First-principles data

InAl4P2As3 (R3m) by DFT-HSE06 → calculated minimum vertical band gap 1.972 eV
TiSnO4 (I-4m2), +4.5% biaxial strain in the (001) plane by rSCAN → calculated minimum vertical band gap 2.874 eV
pyrochlore lanthanum hafnate by DFT-HSE06 → calculated minimum vertical band gap 5.986 eV
hexagonal LaSH (P-6m2) by DFT-PBEsol → calculated minimum vertical band gap 2.270 eV
monoclinic CdN$_{6}$ (C2), uniaxially strained by -2.4% along [100] by DD-r²SCANH → calculated minimum vertical band gap 4.909 eV
monoclinic NaRbBi$_{2}$Te$_{4}$ (C2) by DFT-HSE06 → calculated minimum vertical band gap 1.620 eV
trigonal GaAlAs$_{2}$ (P3m1), biaxially strained by +0.5% in the (0001) plane by r²SCAN0 → calculated minimum vertical band gap 2.397 eV
tetragonal TiSiC$_{2}$ (P-4m2), uniaxially strained by -0.5% along [110] by DFT-PBEsol → calculated minimum vertical band gap 0.353 eV
cubic Au$_{3}$TaSe$_{4}$ (P-43m) by DD-r²SCANH → calculated minimum vertical band gap 1.928 eV
tetragonal InBN$_{2}$ (P-4m2) by HSEsol → calculated minimum vertical band gap 1.940 eV
monoclinic Ga$_{2}$Al$_{3}$P$_{5}$ (Cm), keeping the Ga$_{2}$Al$_{3}$As$_{5}$ lattice by DFT-HSE06 → calculated minimum vertical band gap 2.509 eV
tetragonal CeSnO$_{4}$ (P4/mmm), biaxially strained by -3% in the (001) plane by DFT-r2SCAN → calculated minimum vertical band gap 1.935 eV
Sc2S2O6ClF (Pm), on the lattice of Sc2Se2O6ClF by DFT-r2SCAN → calculated minimum vertical band gap 3.985 eV
CdZn3Se3Te (Cm) by r²SCAN+SOC → calculated minimum vertical band gap 0.710 eV
Be2CuAlTe4 (I-42m), at 3 GPa by DFT-r2SCAN → calculated minimum vertical band gap 1.946 eV
tetragonal SnGeSe$_{4}$ (I-4) by mBJ → calculated minimum vertical band gap 2.224 eV
rhombohedral K$_{5}$H$_{4}$F (R-3m), [0001]–[11-20] shear strain: +1.2% by DFT-HSE06 → calculated minimum vertical band gap 4.745 eV, strain energy 0.127 meV per atom, shearing stress (τ) 0.154 GPa
rhombohedral Mg$_{2}$Zn$_{3}$SSe$_{4}$ (R3m) by DFT (LDA) → calculated minimum vertical band gap 1.274 eV
tetragonal K$_{2}$LiScI$_{2}$Br$_{4}$ (I4/m), biaxially strained by +0.75% in the (110) plane by DFT-PBEsol → calculated minimum vertical band gap 2.856 eV
monoclinic indium niobate, under 2 GPa by MGGAC → calculated minimum vertical band gap 4.207 eV
monoclinic Ga$_{3}$AlN$_{3}$As (Pm) by HISS+SOC (remark: doubtful) → calculated minimum vertical band gap 0.380 eV
tetragonal bismuth oxybromide by optB88-vdW → calculated minimum vertical band gap 2.265 eV [expt.: smallest direct gap = 3.0 eV (293 K, optical absorption)]
tetragonal GeSiC$_{2}$ (P-4m2), under 4 GPa by GFN1-xTB (tight binding) → calculated minimum vertical band gap 3.173 eV
cubic LiTiPtGa (F-43m) by DFT-r2SCAN → calculated minimum vertical band gap 1.730 eV
LuScCu2O2Te2 (P4mm) by DFT-HSE06 → calculated minimum vertical band gap 2.012 eV
c-boron arsenide, uniaxially strained by -0.8% along [110] by DD-RSH-CAM → calculated minimum vertical band gap 4.000 eV [expt.: unstrained BAs (zinc blende, F-43m): smallest direct gap = 4.12 eV (300 K, spectroscopic ellipsometry)]
tetragonal RbKCa$_{2}$As$_{2}$ (P4mm) by evGW0@PBEsol → calculated minimum vertical band gap 2.395 eV
1T-hafnium diselenide, uniaxially strained by -2% along [0001] by HSE06+D3(BJ) → calculated minimum vertical band gap 2.112 eV [expt.: unstrained HfSe2 (1T, P-3m1): smallest direct gap = 2.02 eV (reflectivity)]
triclinic Cu$_{2}$GaAlOSe$_{3}$ (P1) by GW (G₀W₀@HSE06) → calculated minimum vertical band gap 1.332 eV
half-Heusler ZrCoBi, +2% [110] uniaxial strain, lateral dimensions fixed by DFT (LDA) → calculated minimum vertical band gap 1.666 eV
tetragonal MgCdTe$_{2}$ (P-4m2) by PBEsol+D3 → calculated minimum vertical band gap 1.641 eV
trigonal CdGa$_{2}$HfO$_{6}$ (P-3m1) by TASK → calculated minimum vertical band gap 2.589 eV